First-principles data

With DFT-PBEsol, we obtain for MoSi2C3 (P63mc) a cell volume per atom of 11.1 Å^3/atom.
Calculations on bismuth (P4/nmm) with CHGNet 0.3.0 (machine-learned potential) (remark: doubtful) yield a cell volume per atom of 35.3 Å^3/atom. As measured, Bi (R-3m) has a volume of 34.99 Å³/atom (4 K, diffraction).
Calculations on orthorhombic zinc silicon nitride (Pna21) with DFT-PBE yield a cell volume per atom of 10.6 Å^3/atom.
With DFT-PBE, we obtain for InGaAl2Sb4 (P1) (P1 ordered phase, 50% dissimilar pairs) a cell volume per atom of 31.6 Å^3/atom.
With DFT-PBEsol, we obtain for ZrTiSe4 (P-4m2) a cell volume per atom of 22.0 Å^3/atom. In the lab, ZrTiSe4 (P2/m) shows a volume of 23.13 Å³/atom (diffraction).
Calculations on ZrMo2N3 (Immm) with PET-OMat-S (machine-learned potential) yield a cell volume per atom of 11.0 Å^3/atom.
With Stillinger-Weber (force field), we obtain for Cd2SSe (P-4m2) a cell volume per atom of 26.2 Å^3/atom.
Calculations on Eu3Y2Bi3 (P63/mcm) with PBE+U yield a cell volume per atom of 33.5 Å^3/atom.